Calculated properties

[r²SCAN+rVV10] AgAu2CaZn2 [P-3m1]: computed band gap = 0.0 eV
[PBEsol on HSE06 bands+SOC] InGaN2 [I-42d], +0.5% biaxial strain in the (001) plane: electron mobility at 300 K (mean over directions) = 2272 cm²/(V s), electron mobility at 300 K (in the strained plane, on average) = 2314 cm²/(V s), electron mobility at 300 K (normal to the strained plane) = 2189 cm²/(V s), hole mobility at 300 K (mean over directions) = 88.50 cm²/(V s), hole mobility at 300 K (in the strained plane, on average) = 77.66 cm²/(V s), hole mobility at 300 K (normal to the strained plane) = 110.2 cm²/(V s)
[PBEsol] CCaCsFO3 [P-6m2]: volume = 16 Å³ per atom; vs experiment: CCaCsFO3 (P-62m): volume 16.19 Å³/atom (293 K, diffraction)
[PBEsol] AsB4PSb2 [Pmm2]: formation energy = 0.2 eV per atom
[SCAN] iron monosilicide (FeSi) [P6_3/mmc] (remark: doubtful: it includes the strain energy of another functional's geometry): energy relative to the CsCl type structure = 770.5 meV/atom
[PET-OMat-S (machine-learned potential)] CNbZr [P-62m]: volume = 14 Å³ per atom
[r2SCAN] Al2LuO6Y [R-3], in the YScAl2O6 lattice: computed smallest direct gap = 5.270 eV
[PBEsol] AgI3Sn [P1] (remark: doubtful): electron effective mass = 0.24 electron masses
[HSE06] Ni2Si2Zr [I4/mmm], uniaxial strain ∥ [001]: +0.75%: density of states within about 0.2 eV of the Fermi level = 0.368 states/eV per atom, energy relative to the unstrained cell = 0.411 meV/atom, uniaxial stress, positive in tension = 1.210 GPa
[PBEsol] BaLaTe2 [P4/mmm]: volume = 36 Å³ per atom
[PET-OMat-S+D3(BJ) (machine-learned potential)] CdI2-type tin diselenide: volume = 26 Å³ per atom; vs experiment: volume 25.73 Å³/atom (diffraction)
[LDA] AgLaMg2 [F-43m]: formation energy = -0.2 eV per atom
[r2SCAN] Bi2La2PSbY2 [P2/m], +1.2% (100) biaxial strain: volume = 32 Å³ per atom
[r²SCAN-L] BaCuIr2 [R3m], -3.6% (0001) biaxial strain: volume = 22 Å³ per atom
[r²SCAN+rVV10] GeS2Se2Sn [Pm]: volume = 23 Å³ per atom
[HSE06] AlSi2Y2 [Immm], +1% (001) biaxial strain: lowest optical phonon at the zone centre (negative if imaginary) = 134.8 cm⁻¹